{"formula": "MgCrMoO₄", "sg": "Imma", "xc": "r2SCAN+U", "calculated bandgap energy [eV]": 2.6}
{"formula": "Li₅CdO₃", "sg": "P2₁/m", "xc": "DFT-HSE06", "calculated bandgap energy [eV]": 1.5}
{"formula": "DyMgIn", "sg": "P-62m", "xc": "DFT-r2SCAN", "remark": "4f levels left out", "calculated bandgap energy [eV]": 0.0}
{"formula": "Ni₃FeO₄", "sg": "Fmmm", "xc": "r2SCAN+U", "calculated bandgap energy [eV]": 1.9}
{"formula": "KCu₃S₂", "sg": "C2/m", "xc": "DD-r2SCANH with spin-orbit coupling", "calculated bandgap energy [eV]": 1.7, "experiment": "band gap 1.46 eV (powder, UV-vis absorption)"}
{"formula": "Cs₃ScI₆", "sg": "Fm-3m", "xc": "DFT-HSE06", "calculated bandgap energy [eV]": 3.7}
{"formula": "HfOBr₂", "sg": "Immm", "xc": "DFT-HSE06", "calculated bandgap energy [eV]": 3.4}
{"formula": "KSbCl2F2", "sg": "P21/m", "xc": "DFT-HSE06", "calculated bandgap energy [eV]": 4.8}